crystal; space group; method; cell volume per atom [Å3/atom]; observed
BaYMnH6; F-43m, cubic; HSEsol; 10.7; -
HfRe2B; Cmcm, orthorhombic; DFT-r2SCAN; 13.8; -
BiAlS3; Pnma, orthorhombic; DFT-r2SCAN; 21.5; -
EuO; Fm-3m; DFT-r2SCAN; 16.1; volume = 17.01 Å³/atom (diffraction)